Compound	Symmetry	System	Functional	Remark	Result	measured
vanadium trichloride	No. 148	lattice fixed to that of CrCl3	rev-vdW-DF2	-	computed energy band gap 0.00 eV	VCl3 (R-3): band gap = 2.08 eV (film, 1 layer, 4.3 K, scanning tunnelling spectroscopy)
tungsten mononitride	No. 139	ε_biax = +2.4% in the (001) plane	PBE	-	strain perpendicular to the (001) plane -3.296 %	-
Cu2Ag5In3	Pm	+3% biaxial strain in the (001) plane	MACE-MPA-0 (machine-learned potential)	-	E_strain 7.068 meV atom⁻¹; half-trace of the in-plane stress tensor (compression negative) 1.884 GPa	-
cadmium(II) selenide	No. 194	-	LDA	-	cell volume per atom 21.8 Å³ per atom	CdSe (P63mc): volume = 28.05 Å³/atom (diffraction)
SnGeS2	-	2D form	LDA	doubtful	electron affinity χ 3.34 eV	-
BaCdC2O6	R-3m	on the lattice of BaMgC2O6	HSE06@PBE	-	computed energy band gap 5.24 eV	-
NbWMoSi6	No. 42	-	PET-MAD-S 1.6 (machine-learned potential)	-	formation enthalpy -0.40 eV per atom	-
K2TaNbO6	No. 123	under an applied pressure of 8 GPa	rev-vdW-DF2	doubtful	electron band mass 0.39 m₀	-
magnesium hafnate	No. 99	-	LDA	-	cell volume per atom 13.1 Å³ per atom	-
elpasolite Rb2KScF6	No. 225	-	AM05	-	electron band mass 0.53 m₀	-
NbFeN2	No. 115	-	PET-OMat-S (machine-learned potential)	-	bulk modulus 89 GPa	-
In4Al2As3Sb3	C2	-	MACE-MPA-0 (machine-learned potential)	without LO-TO splitting	highest optical phonon frequency at Γ 315 cm-1	-
Zn2STe	No. 160	-	PBEsol	-	G_Hill 27.18 GPa; aggregate Young's modulus Y (VRH) 70.82 GPa; elastic constant C11 101.0 GPa; elastic constant C12 39.40 GPa; elastic constant C13 35.69 GPa	-
m-hafnium dioxide	-	-	MACE-MPA-0 (machine-learned potential)	-	cell volume per atom 11.8 Å³ per atom	volume = 11.53 Å³/atom (diffraction)
Pb3Ge3STe5	No. 47	-	r2SCAN	-	formation enthalpy -0.16 eV per atom	-
LiCaCu4	No. 65	ε_biax = +1.5% in the (100) plane	AM05	-	cell volume per atom 15.5 Å³ per atom	-
HfZrC2	No. 123	uniaxial strain ε = -3% along [100]	PBE	without LO-TO splitting	highest optical phonon frequency at Γ 549 cm-1	-
WReO6	No. 123	-	PET-OMat-S (machine-learned potential)	-	lowest zone-centre optic mode frequency (negative when imaginary) 56.50 cm-1	-
AuCu2AsS4	No. 111	-	PBEsol+D3	-	density of electronic states g(E) within roughly 0.2 eV on either side of the Fermi level 0.472 states/eV per atom	-
MgHgS2	No. 160	-	PET-MAD-S 1.6 (machine-learned potential)	-	bulk modulus 56 GPa	-
silver tetraiodobismuthate	No. 74	+3% shear, axes [100] and [001]	r2SCAN	-	average nearest-neighbor distance 3.057 Å; minimum first-shell coordination distance d_min of I 3.006 Å; maximum distance from I to its first-shell neighbors 3.295 Å	-
WMoN2	Pmm2	-1% biaxial strain in the (010) plane	SevenNet-0 (machine-learned potential)	-	E_strain 3.877 meV atom⁻¹; half-trace of the in-plane stress tensor (compression negative) -6.096 GPa	-
Sr2NbSnO6	No. 87	-	r2SCAN+rVV10	-	density of electronic states g(E) within roughly 0.2 eV on either side of the Fermi level 0.211 states/eV per atom	-
CoCuAl2	No. 123	-	PBEsol	-	lowest zone-centre optic mode frequency (negative when imaginary) 156.2 cm-1	-